DFT results

With SevenNet-0 (machine-learned potential), we obtain for Zn2HfSnO6 (R3) (-2.4% biaxial strain in the (11-20) plane) a volume per atom of 11 Å^3/atom. Calculations on ordered InP0.5As0.25Sb0.25 (P-4m2) (at 8 GPa) with hybrid DFT (HSE06) yield a theoretical smallest direct gap of 0.968 eV. With DFT (LDA), we obtain for ordered ZnS0.5Se0.5 (P3m1) (+0.75% biaxial strain in the (0001) plane) (remark: without LO-TO splitting) an ω_max(Γ) of 311 cm⁻¹. With DFT (r2SCAN), we obtain for beta-Sn-type indium antimonide (+1% biaxial strain in the (001) plane) a density of states N(E) averaged over approximately EF ± 0.2 eV of 0.392 states/eV per atom, a Fermi-surface average of vF of 12.57 10⁵ m/s, an E_strain of 1.687 meV/atom and an average of the two in-plane principal stresses (tension taken as positive) of 0.926 GPa. Calculations on CuGaS2 (copper gallium sulfide) (P4/mmm) with PBE+D3(BJ) yield a volume per atom of 16 Å^3/atom. In experiments on CuGaS2 (I-42d), the volume is 18.72 Å³/atom (diffraction). Calculations on Sn5C3Ge2 (I-4m2) (at 3 GPa) with DFT-PBE yield a unit-cell parameter a of 3.852 angstrom, a c-axis length of 27.54 angstrom, a crystal density of 6.298 g cm⁻³, an average nearest-neighbor distance of 2.342 angstrom and a Sn-site bond distance averaged over the first neighbor shell of 2.327 angstrom. Calculations on ordered AlAs0.5Sb0.5 (P3m1) (-1% biaxial strain in the (0001) plane) with mBJ yield a theoretical VBM–CBM gap of 1.0 eV. With PET-OMAD-S (machine-learned potential), we obtain for Ca2GaPb (Amm2) a volume per atom of 28 Å^3/atom.